First-principles data

* Sc2Se2Te [Immm, no. 71]: GGA-PBEsol (remark: doubtful) static k value 24
* AtCa2O6Rb [R-3, no. 148]: GGA-PBEsol static k value 10
* α-Ga2O3 [R-3c]: GGA-PBEsol static k value 15; vs lab value: Ga2O3 (alpha, corundum, R-3c): static permittivity = 18.01 (film, along c, 300 K, infrared ellipsometry with LST relation)
* silica [P21, no. 4], P = 4 GPa: GGA-PBEsol static k value 4; vs lab value: SiO2 (amorphous, vitreous silica) at ambient pressure: static permittivity = 4
* CsNa2S2SbSe2 [Fmm2, no. 42]: r²SCAN static k value 7
* Sr3PCl3 [Pm-3m]: GGA-PBEsol static k value 10
* K2LiAlH6 [Fm-3m], at 1.5 GPa: r²SCAN static k value 8
* AlGa3S6 [P1]: GGA-PBEsol static k value 10
* BrSbZn2 [P-4m2, no. 115]: GGA-PBEsol (remark: doubtful) static k value 16
* GaLu2N5Y2 [R-3m, no. 166]: GGA-PBEsol (remark: doubtful) static k value 67
* RbKNb2O6 [R3m]: GGA-PBEsol static k value 34
* HgLi2S3SeSi [Cm, no. 8]: GGA-PBEsol static k value 11
* GeO8Zr3 [I-42m, no. 121], (110) biaxial strain, ε = +1%: r²SCAN static k value 23
* Cl2K [C2/m, no. 12]: GGA-PBEsol static k value 9
* ordered Mg0.5Cd0.5S [P-4m2, no. 115]: r²SCAN static k value 8
* calcium titanate-type magnesium aluminate, +1% [001] uniaxial strain, lateral dimensions fixed: GGA-PBEsol static k value 15; vs lab value: unstrained MgAl2O4 (spinel, Fd-3m): static permittivity = 8.4 (single crystal, 298 K, at 1 MHz)
* HfLa2MgO6 [R-3, no. 148], cell parameters taken from MgLa2GeO6: r²SCAN (remark: doubtful: two programs disagree under PBEsol) static k value 28
* ordered Mg0.75Hg0.25S [P-43m, no. 215], (110) biaxial strain, ε = +2%: r²SCAN static k value 9
* Ca2SnTe3 [Immm, no. 71], uniaxial strain ε = -2% along [010]: r²SCAN static k value 59
* InAlSTe [Pm], +1% biaxial strain in the (001) plane: GGA-PBEsol static k value 20
* RbMgSb [P4/nmm]: DFT-LDA (remark: doubtful) static k value 12
* Br4Rb2Se [I4/mmm, no. 139], (110) biaxial strain, ε = +2%: SG4 static k value 8
* LaSCl [Pnma]: r²SCAN static k value 21
* MgCaO2 [R-3m]: DFT-LDA static k value 13
* SrPdCl6 [R-3m]: GGA-PBEsol (remark: doubtful) static k value 11
* O6PbPtW [P312, no. 149]: GGA-PBEsol (remark: doubtful: two programs disagree under PBEsol) static k value 27
* Cs2Li2O4Sn [C2/m, no. 12]: GGA-PBEsol static k value 13
* Al5C3N [P63mc, no. 186], (0001) biaxial strain, ε = -1%: GGA-PBEsol static k value 15
* BeCdGeO2S2 [C2, no. 5]: r²SCAN static k value 11
* CsFH [C2/m, no. 12]: PBEsol+D4 static k value 6
* ordered Mg0.4Zn0.6S0.8Se0.2 [I-4m2, no. 119]: r2SCAN+D4 static k value 8
* AlGaMgSe2Te2 [P1, no. 1]: r²SCAN static k value 9